DFT results

## Pb₂SeTe [Pmm2], +0.8% uniaxial strain along [010]
HISS results
theoretical minimum direct band gap: 0.946 eV
ΔE vs. the undeformed cell: 0.707 meV per atom
uniaxial stress σ (positive in tension): 0.866 GPa
lab value: unstrained PbSe0.5Te0.5 (alloy, Fm-3m): band gap 0.3 eV (300 K, optical gap)

## Ti₆NbV₂Zn₃ [Cmmm]
AM05 results
remark: doubtful: it includes the strain energy of another functional's geometry
heat of formation: -0.08 eV atom⁻¹

## Mo₃Co [Pm3̄n]
EAM (force field) results
cell volume per atom: 15.3 Å³ per atom

## Ti₂ZrMoC₄ [Pmmm]
hybrid DFT (HSE06) results
electronic DOS in a window of about ±0.2 eV centered on the Fermi energy: 0.297 states/eV per atom